Computed values

r2SCAN+D3(BJ) run on C2H7ClN4O5 (P21/c), at 4 GPa finished: a-axis length = 7.804 Å, b = 8.873 Å, c-axis lattice parameter = 9.245 Å, density ρ = 2.187 g cm⁻³, average nearest-neighbor distance = 1.165 Å, d_min(H–first shell) = 1.007 Å
r2SCAN run on Fe5Ge2 (C2/m, No. 12), spin polarization neglected finished: a-axis length = 7.815 Å, b = 3.480 Å, c-axis lattice parameter = 5.687 Å, density ρ = 9.173 g cm⁻³, average nearest-neighbor distance = 2.435 Å
PBEsol run on CoFe6 (R-3m, No. 166) finished: a-axis length = 3.955 Å, c-axis lattice parameter = 16.97 Å, density ρ = 8.536 g cm⁻³, average nearest-neighbor distance = 2.417 Å, d_min(Co–first shell) = 2.418 Å, distance from Co to its farthest first-shell neighbor = 2.421 Å
HSE06+D3 run on C6H2Cl2O4 (P21/c, No. 14), biaxially strained by +2% in the (001) plane finished: a-axis length = 7.783 Å, b = 5.554 Å, c-axis lattice parameter = 10.41 Å, density ρ = 1.921 g cm⁻³, average nearest-neighbor distance = 1.255 Å, d_min(C–first shell) = 1.225 Å [lab value: C6H2Cl2O4 (P21/c): a = 7.534 Å (single crystal, 100 K, single-crystal X-ray diffraction, on the paper's own axes)]
PBEsol run on CrBaLi2O4 (I-42m, No. 121), moments aligned in the same direction finished: a-axis length = 5.373 Å, c-axis lattice parameter = 7.046 Å, density ρ = 4.362 g cm⁻³, average nearest-neighbor distance = 1.955 Å
r2SCAN run on Ir3Fe (I4/mmm, No. 139) finished: a-axis length = 3.812 Å, c-axis lattice parameter = 7.589 Å, density ρ = 19.05 g cm⁻³, average nearest-neighbor distance = 2.689 Å [lab value: Ir3Fe (chengdeite, Pm-3m): density = 19.3 g/cm³ (X-ray density)]
PBEsol run on Eu2H3Cl (P-3m1, No. 164) finished: a-axis length = 3.937 Å, c-axis lattice parameter = 6.555 Å, density ρ = 6.460 g cm⁻³, average nearest-neighbor distance = 2.444 Å, d_min(Cl–first shell) = 2.986 Å, distance from Cl to its farthest first-shell neighbor = 3.278 Å
r2SCAN run on CoNbGe (Pnma, No. 62) finished: a-axis length = 6.312 Å, b = 3.727 Å, c-axis lattice parameter = 7.099 Å, density ρ = 8.928 g cm⁻³, average nearest-neighbor distance = 2.441 Å
r2SCAN run on Sn2Cu2YCa (P-3m1, No. 164) finished: a-axis length = 4.524 Å, c-axis lattice parameter = 7.603 Å, density ρ = 6.080 g cm⁻³, average nearest-neighbor distance = 2.808 Å
r2SCAN run on ilmenite-type ZnGeO3 (R-3) finished: a-axis length = 4.976 Å, c-axis lattice parameter = 13.86 Å, density ρ = 6.233 g cm⁻³, average nearest-neighbor distance = 1.899 Å, d_min(O–first shell) = 1.875 Å, distance from O to its farthest first-shell neighbor = 1.997 Å [lab value: a = 4.957, c = 13.86 Å (ilmenite type, high-pressure phase)]
r2SCAN run on Si7GeSn6 (Imm2, No. 44), at a pressure of 4 GPa finished: a-axis length = 4.105 Å, b = 4.132 Å, c-axis lattice parameter = 40.97 Å, density ρ = 4.690 g cm⁻³, average nearest-neighbor distance = 2.491 Å, d_min(Ge–first shell) = 2.570 Å
rVV10 run on GaBNAs (Cmm2) finished: a-axis length = 3.340 Å, b = 7.570 Å, c-axis lattice parameter = 5.741 Å, density ρ = 3.877 g cm⁻³, average nearest-neighbor distance = 1.687 Å
HSE06 run on Zn3Be3S4Te2 (P3m1, No. 156), biaxially strained by -0.75% in the (0001) plane finished: a-axis length = 3.794 Å, c-axis lattice parameter = 18.82 Å, density ρ = 4.296 g cm⁻³, average nearest-neighbor distance = 2.247 Å, d_min(Zn–first shell) = 2.337 Å, distance from Zn to its farthest first-shell neighbor = 2.637 Å
r2SCAN run on In5Al2N3As4 (R3m) finished: a-axis length = 3.880 Å, c-axis lattice parameter = 67.48 Å, density ρ = 5.491 g cm⁻³, average nearest-neighbor distance = 2.306 Å
r2SCAN run on GaMn3Zr2 (R-3m, No. 166), at a pressure of 5 GPa finished: a-axis length = 4.861 Å, c-axis lattice parameter = 12.53 Å, density ρ = 8.101 g cm⁻³, average nearest-neighbor distance = 2.585 Å
PBEsol run on Ni6Co2FeMn3 (Pmm2, No. 25), biaxially strained by +2% in the (001) plane finished: a-axis length = 3.615 Å, b = 5.001 Å, c-axis lattice parameter = 7.338 Å, density ρ = 8.645 g cm⁻³, average nearest-neighbor distance = 2.415 Å, d_min(Co–first shell) = 2.363 Å
r2SCAN run on alpha-Zn3P2 (P42/nmc), at 5 GPa finished: a-axis length = 7.885 Å, c-axis lattice parameter = 11.08 Å, density ρ = 4.976 g cm⁻³, average nearest-neighbor distance = 2.313 Å, d_min(Zn–first shell) = 2.292 Å, distance from Zn to its farthest first-shell neighbor = 2.518 Å [lab value: Zn3P2 (tetragonal, P42/nmc) at ambient pressure: a = 8.097, c = 11.45 Å, density = 4.54 g/cm³ (X-ray)]
r2SCAN run on ZnAu3Y4 (P4/mmm, No. 123), biaxially strained by -1% in the (001) plane finished: a-axis length = 3.547 Å, c-axis lattice parameter = 14.42 Å, density ρ = 9.262 g cm⁻³, average nearest-neighbor distance = 3.078 Å, d_min(Au–first shell) = 3.062 Å, distance from Au to its farthest first-shell neighbor = 3.665 Å
HSE06+D3 run on CTe2 (Pbcn, No. 60), biaxially strained by +2.4% in the (001) plane finished: a-axis length = 6.777 Å, b = 8.791 Å, c-axis lattice parameter = 8.041 Å, density ρ = 3.705 g cm⁻³, average nearest-neighbor distance = 1.895 Å, d_min(Te–first shell) = 1.895 Å
r2SCAN run on In4Ga3P5Sb2 (R3m) finished: a-axis length = 3.812 Å, c-axis lattice parameter = 70.36 Å, density ρ = 6.003 g cm⁻³, average nearest-neighbor distance = 2.672 Å
rev-vdW-DF2 run on W2HfO8 (P-3m1, No. 164), biaxially strained by +1% in the (0001) plane finished: a-axis length = 5.968 Å, c-axis lattice parameter = 5.688 Å, density ρ = 6.380 g cm⁻³, average nearest-neighbor distance = 1.812 Å, d_min(O–first shell) = 1.743 Å, distance from O to its farthest first-shell neighbor = 1.815 Å
r2SCAN run on Pd6CuAl2 (Fmmm) finished: a-axis length = 4.073 Å, b = 10.23 Å, c-axis lattice parameter = 12.20 Å, density ρ = 9.886 g cm⁻³, average nearest-neighbor distance = 2.543 Å
r2SCAN run on IrTi8 (I4/mmm, No. 139), at a pressure of 4 GPa finished: a-axis length = 9.752 Å, c-axis lattice parameter = 3.030 Å, density ρ = 6.628 g cm⁻³, average nearest-neighbor distance = 2.705 Å, d_min(Ti–first shell) = 2.683 Å, distance from Ti to its farthest first-shell neighbor = 3.310 Å
r2SCAN run on CuAuPd6 (P4/mmm, No. 123), -1.2% [001] uniaxial strain finished: a-axis length = 3.925 Å, c-axis lattice parameter = 7.688 Å, density ρ = 12.60 g cm⁻³, average nearest-neighbor distance = 2.712 Å, d_min(Cu–first shell) = 2.691 Å, distance from Cu to its farthest first-shell neighbor = 2.776 Å